K3EuV2O8 (P21/m): theory against experiment

Volume. Calculations give 15.64 Å³/atom with r²SCAN. In the lab it is 15.62 Å³/atom (diffraction).